First-principles data

We ran DFT-PBEsol on Ca₃AsPO₈ (R3m) (lattice parameters set to Ca₃SbPO₈ values) and found that its average nearest-neighbor distance is 1.790 Å and its ⟨d⟩ from the As site to its 4 NNs is 1.714 Å.
When Ba₂YCu₃O₈ (P4/mmm) (biaxial ε_∥ = -1%, (001) plane) is calculated with PET-OMat-S (machine-learned potential), the average volume per atom is 12.6 Å³/atom.
We ran SevenNet-0+D3(BJ) (machine-learned potential) on SrCa₂Zr₂Nb₂O₁₂ (R-3m) and found that its ΔE_f is -2.99 eV/atom.
When WP (P-6m2) is calculated with revPBE, the density of states within about 0.2 eV of the Fermi energy is 0.397 states/eV per atom and the ⟨v_F⟩ is 6.603 10⁵ m/s.
We ran DFT (LDA) on wurtzite CdTe (P6₃mc) (-1% uniaxial strain parallel to [1-100]) and found that its hole conductivity effective mass (directional harmonic mean) is 0.154 m₀, its E_strain is 0.434 meV per atom and its stress along the uniaxial loading direction (positive for tension) is -0.410 GPa. As measured, unstrained CdTe (F-43m) has a hole mass of 0.72 mₑ (of the heavy hole).
We ran DFT-PBEsol on ordered Si₀.₅Ge₀.₅ (P6₃/mmc) and found that its density of states within about 0.2 eV of the Fermi energy is 0.363 states/eV per atom, its ⟨v_F⟩ is 11.16 10⁵ m/s, its Hill-averaged shear modulus G_H is 28.10 GPa, its VRH-averaged elastic modulus E is 75.58 GPa and its relative total energy (Cm phase taken as zero) is 266.0 meV per atom.
When Cu₂ScGaO₄ (P-3m1) is calculated with DFT (LDA), the m_e* is 0.46 m₀.
We ran PBE+D3(BJ) on zinc-blende CdS (F-43m) (+2% uniaxial strain along [001]) and found that its E_strain is 0.631 meV per atom and its stress along the uniaxial loading direction (positive for tension) is 0.538 GPa.
When RuNiCu (P3m1) is calculated with PET-OMat-S (machine-learned potential), the elastic tensor component C44 is 76.61 GPa, the ν_VRH is 0.299, the aggregate compressional wave velocity V_P is 5.654 km/s, the v_t (polycrystal) is 3.030 km/s and the Θ_D (elastic) is 435.9 K.
We ran PBE+U on LiNiNbO₄ (P4₃22) and found that its lattice parameter a is 6.050 Å and its c is 8.593 Å.
When ordered Ge₀.₅Si₂.₅N₄ (Pm) (-3% biaxial strain in (010), no Poisson relaxation) is calculated with DFT-PBEsol, the m_e* is 0.50 m₀.
We ran CHGNet 0.3.0 (machine-learned potential) on spinel LiV₂O₄ (+1.5% biaxial strain in (001), no Poisson relaxation) and found that its E_strain is 1.488 meV per atom and its mean biaxial stress (tension positive) is 1.549 GPa.
We ran DFT (LDA) on ZrTa₃Si₄ (Pm) and found that its density of states within about 0.2 eV of the Fermi energy is 0.508 states/eV per atom.
When ordered InP₀.₈₇₅As₀.₁₂₅ (Cm) is calculated with DFT-PBE, the hole conductivity effective mass (directional harmonic mean) is 0.069 m₀.
We ran DFT-PBE on HfGeO₄ (I-4m2) and found that its theoretical smallest direct gap is 3.011 eV.
We ran SevenNet-0 (machine-learned potential) on Ba₄PbO₅ (I4/mmm) and found that its average volume per atom is 21.3 Å³/atom.
We ran PW91 on ScFeBC (P4mm) and found that its density of states within about 0.2 eV of the Fermi energy is 0.562 states/eV per atom, its spin polarisation in the vicinity of the Fermi level is -46.83 % and its largest atomic spin magnetic moment is 1.602 μB.
We ran DFT-r2SCAN on InSc₂N₃ (I4/mmm) (lattice parameters set to YSc₂N₃ values) and found that its K_0 is 154 GPa.
When α-GeS (biaxial ε_∥ = +1.2%, (100) plane) is calculated with GLLB-SC, the theoretical smallest direct gap is 2.292 eV. Experimentally, unstrained GeS (Pnma) has a smallest direct gap of 1.6 eV (single crystal, room-temperature absorption).
When Sc₃PbC (Pm-3m) is calculated with DFT-r2SCAN, the density of states within about 0.2 eV of the Fermi energy is 0.501 states/eV per atom.
We ran DFT-PBE on In2Ga4PAs5 (Pm) (+0.8% biaxial strain in the (001) plane) and found that its E_strain is 1.212 meV per atom and its mean biaxial stress (tension positive) is 1.000 GPa.
When Al₃AsSb₂ (Imm2) (biaxial ε_∥ = -2%, (001) plane) is calculated with MS2, the theoretical E_g is 1.32 eV.
We ran rigid-ion Morse (force field) on Mg₂TiGeO₆ (R3) (-0.8% uniaxial strain parallel to [0001]) and found that its E_strain is 0.529 meV per atom and its stress along the uniaxial loading direction (positive for tension) is -2.054 GPa.
When half-Heusler YPtSb is calculated with DFT-PBEsol, the K_0 is 111 GPa.